crystal & symmetry & case & theory & remark & result & experiment \\
\hline
YSc6GaN8 & Pmm2, orthorhombic & - & GGA-PBEsol & doubtful: it includes the strain energy of another functional's geometry & ΔHf -2.0 eV atom⁻¹ & - \\
PbSiBiSb & R3m, rhombohedral & - & rev-vdW-DF2 & - & density of states N(E) averaged over approximately EF ± 0.2 eV 0.354 states/eV per atom; mean Fermi velocity ⟨vF⟩ 9.282 10⁵ m/s & - \\
CGeSi14 & P-42m, tetragonal & - & GFN1-xTB (tight binding) & without LO-TO splitting & highest optical phonon frequency at Γ 485 cm⁻¹ & - \\
cubic CsPbBr3 & Pm-3m & - & LAK & - & harmonic average of the effective mass of holes over crystal directions 0.209 m₀ & CsPbBr3 (Pnma): hole mass 0.24 m_e (single crystal, angle-resolved photoelectron spectroscopy) \\
C15 ZrZn2 & - & -1% [001] uniaxial strain & PET-OMat-S (machine-learned potential) & - & strain energy 0.763 meV per atom; axial stress under uniaxial loading (tensile positive) -1.449 GPa & - \\
ScBi2GaO6 & R3 & -1.5% uniaxial strain along [0001] & MACE-MPA-0 (machine-learned potential) & - & cell volume per atom 13 Å³/atom & - \\
CdSnZn2O4 & Imm2, orthorhombic & under 2.5 GPa & PBE+D3(BJ) & - & cell parameter a 5.623 Å; lattice parameter b 5.669 Å; lattice constant c 7.328 Å; density 6.054 g/cm³; average nearest-neighbor distance 2.068 Å; shortest O nearest-neighbour distance 2.011 Å & - \\
In3GaSbBi3 & Pmm2, orthorhombic & -0.5% [100] uniaxial strain & vdW-DF-C09 & doubtful & density of states N(E) averaged over approximately EF ± 0.2 eV 0.308 states/eV per atom & - \\
zirconium dioxide (ZrO2) & Pnma, orthorhombic & - & MACE-MPA-0 (machine-learned potential) & - & cell volume per atom 15 Å³/atom & ZrO2 (P21/c): volume 11.70 Å³/atom (diffraction) \\
MnFeO3 & R3c & at 3 GPa & GGA-PBE & - & density of states N(E) averaged over approximately EF ± 0.2 eV 0.643 states/eV per atom; spin polarisation near the Fermi level -40.89 %; largest local spin magnetic moment μ_spin 3.825 Bohr magnetons & - \\
LuIn2Bi2As & P-6m2, hexagonal & under 1 GPa & GGA-PBEsol & - & density of states N(E) averaged over approximately EF ± 0.2 eV 0.064 states/eV per atom & - \\
LaScBiAlO6 & R3, rhombohedral & - & GGA-PBE & - & cell parameter a 5.773 Å; lattice constant c 13.92 Å; density 6.397 g/cm³; average nearest-neighbor distance 2.051 Å; shortest Sc nearest-neighbour distance 2.125 Å; longest center-to-vertex distance in the Sc coordination polyhedron 2.221 Å & - \\
Hf2CoPd2Si4 & Imm2, orthorhombic & - & GGA-PBE & - & density 8.055 g/cm³; average nearest-neighbor distance 2.442 Å; cell parameter a 3.841 Å; lattice parameter b 6.778 Å; lattice constant c 11.73 Å; average Pd-site bond length (first coordination sphere) 2.675 Å & - \\
RbAgCl2 & P-3m1, trigonal & - & GGA-PBE & - & density 3.858 g/cm³; average nearest-neighbor distance 2.965 Å; cell parameter a 4.236 Å; lattice constant c 7.319 Å; mean distance between the chlorine site and the 3 closest atoms 2.863 Å & - \\
rock-salt GeS & Fm-3m & - & PET-OMat-S (machine-learned potential) & - & cell volume per atom 20 Å³/atom & GeS (Pnma): volume 20.48 Å³/atom (diffraction) \\
hexagonal tungsten(VI) oxide & P6/mmm, hexagonal & - & PET-MAD-S 1.6 (machine-learned potential) & - & elastic tensor component C44 61.41 GPa; νH 0.230; longitudinal wave speed cL in a polycrystal 7.032 km/s; speed of sound (shear waves, polycrystal) 4.163 km/s; Debye temperature from elastic constants 557.9 K & WO3 (phase not stated): Debye temperature 380 K (1 to 55 K, calorimetric, heat capacity) \\
In2GaSb3 & I-4m2, tetragonal & - & PET-OMat-S (machine-learned potential) & - & lowest optical phonon frequency at Γ (imaginary shown as negative) 35.99 cm⁻¹ & - \\
VWN2Se2 & P4/mmm, tetragonal & - & DFT-LDA & - & calculated energy band gap 0.0 eV & - \\
AsNbO4 & Pmn2_1, orthorhombic & +1.2% [001] uniaxial strain & PBE+D3(BJ) & - & strain energy 0.082 meV per atom; axial stress under uniaxial loading (tensile positive) 0.519 GPa & - \\
SnGeSb4S8 & C2/m, monoclinic & - & rVV10 & - & density 4.489 g/cm³; average nearest-neighbor distance 2.721 Å; cell parameter a 25.13 Å; lattice parameter b 3.979 Å; lattice constant c 6.950 Å; lattice angle β of the conventional cell 95.43 deg & - \\
Ag12Sn3Sb & Pmm2 & -1.5% uniaxial strain along [100] & r²SCAN & - & strain energy 1.092 meV per atom; axial stress under uniaxial loading (tensile positive) -1.260 GPa & - \\
Hf3TiS8 & - & two-dimensional structure, lattice fixed to that of Hf3TiSe8 & GGA-PBEsol & - & average nearest-neighbor distance 2.502 Å; thickness t measured between outermost atomic centres 2.852 Å; mean distance between the sulfur site and the 3 closest atoms 2.525 Å & - \\
Sn5Ge7 & C2, monoclinic & biaxial ε∥ = -1.5%, (010) plane & HSE & - & calculated lowest direct bandgap 0.592 eV & - \\
cubic perovskite PZO & - & input space group Pmmm, No. 47 & PBE+rVV10L & - & calculated lowest direct bandgap 2.401 eV & - \\
In3AlGa2N6 & P31m, trigonal & - & r²SCAN & - & harmonic average of the effective mass of holes over crystal directions 0.344 m₀ & - \\
In3GaP4 & P-43m & - & PBE+D3 & - & calculated energy band gap 0.8 eV & In0.75Ga0.25P (P63mc): band gap 1.6 eV (nanostructure, 10 K, photoluminescence assigned to band-to-band emission) \\
NiNbS4 & P-6m2, hexagonal & - & PBE+D3(BJ) & - & density of states N(E) averaged over approximately EF ± 0.2 eV 0.539 states/eV per atom & - \\
Ge2Si5C5 & P3m1, trigonal & - & r2SCAN+rVV10 & - & density of states N(E) averaged over approximately EF ± 0.4 eV 0.197 states/eV per atom & - \\
Ba4SrSn5O15 & P4/mmm, tetragonal & - & MACE-MPA-0 (machine-learned potential) & - & ΔHf -2.3 eV atom⁻¹ & - \\
rock-salt ScSb & Fm-3m & - & GGA-PBE & - & elastic tensor component C44 22.79 GPa; νH 0.276; longitudinal wave speed cL in a polycrystal 4.561 km/s; speed of sound (shear waves, polycrystal) 2.539 km/s; Debye temperature from elastic constants 285.9 K & - \\
Pb4HgSeTe4 & R3m & - & PET-OMat-S (machine-learned potential) & - & ΔHf -0.3 eV atom⁻¹ & - \\
InAl3O6 & R-3, rhombohedral & - & GGA-PBEsol & doubtful & harmonic average of the effective mass of holes over crystal directions 1.984 m₀ & - \\